{"compound": "InSbSe2Te", "space_group": "R3m", "method": "PBE+D3(BJ)", "remark": "without LO-TO splitting", "top zone-centre optical mode [cm^-1]": 189}
{"compound": "PbF2", "space_group": "Fm-3m", "method": "DFT-r2SCAN", "remark": "without LO-TO splitting", "top zone-centre optical mode [cm^-1]": 250, "measured": "highest zone-centre phonon 257 cm⁻¹ (300 K, Raman scattering)"}
{"compound": "calcite CaCO₃", "method": "DFT-PBEsol", "remark": "without LO-TO splitting", "top zone-centre optical mode [cm^-1]": 1429, "measured": "CaCO3 (calcite, R-3c): highest zone-centre phonon 1440 cm⁻¹ (powder, film, micro-Raman)"}
{"compound": "CuGaO2", "space_group": "P4/mmm", "method": "MACE-MPA-0 (machine-learned potential)", "remark": "without LO-TO splitting", "top zone-centre optical mode [cm^-1]": 475, "measured": "CuGaO2 (rhombohedral delafossite, R-3m): highest zone-centre phonon 729 cm⁻¹ (Raman spectroscopy)"}
{"compound": "full-Heusler VMn₂Al", "method": "DFT-r2SCAN", "remark": "doubtful; without LO-TO splitting", "top zone-centre optical mode [cm^-1]": 332}
{"compound": "fluorite-type PtAl₂", "space_group": "No. 225", "system": "+1% biaxial strain in the (001) plane", "method": "DFT-PBEsol", "remark": "without LO-TO splitting", "top zone-centre optical mode [cm^-1]": 308}
{"compound": "rock-salt CsF", "space_group": "Fm-3m", "system": "+4.5% biaxial strain in the (001) plane", "method": "DFT (LDA)", "remark": "without LO-TO splitting", "top zone-centre optical mode [cm^-1]": 166, "measured": "CsF (Fm-3m): highest zone-centre phonon 127 cm⁻¹ (film, far-infrared transmission)"}
{"compound": "SiC7", "space_group": "P-43m", "system": "-1% biaxial strain in the (001) plane", "method": "DFT-PBE", "remark": "without LO-TO splitting", "top zone-centre optical mode [cm^-1]": 1227}